## B2 FeRh [Pm-3m]
PBEsol results
volume per atom: 13.2 Å³ per atom
experiment: volume 13.41 Å³/atom (diffraction)

## ordered Hf0.5Ti0.5TaO4 [Cmm2, no. 35]
r²SCAN results
average DOS within approximately ±0.4 eV of the Fermi level: 0.374 states/eV per atom
DOS spin polarization near EF: 47.58 %
largest atomic spin magnetic moment: 0.696 Bohr magnetons

## ordered Cd0.5Zn2.5Sb2 [P-42m, no. 111]
LDA results
average DOS within approximately ±0.2 eV of the Fermi level: 0.227 states/eV per atom

## alpha-sodium metavanadate, -1% biaxial strain in the (001) plane
r2SCANh results
calculated E_gap: 4.38 eV
experiment: unstrained NaVO3 (C2/c): band gap 3.1 eV (powder, 295 K, diffuse reflectance)

## AuInH4 [Cmmm], at 4.5 GPa
PBE+D3(BJ) results
volume per atom: 10.4 Å³ per atom

## NbW2ReS8 [P3m1, no. 156]
PBE+D3(BJ) results
remark: doubtful
largest atomic spin magnetic moment: 0.463 Bohr magnetons

## defect chalcopyrite mercury gallium selenide
MACE-MPA-0 (machine-learned potential) results
enthalpy of formation: -0.52 eV/atom

## Cd3ZnSe4 [P3m1]
WC results
volume per atom: 27.3 Å³ per atom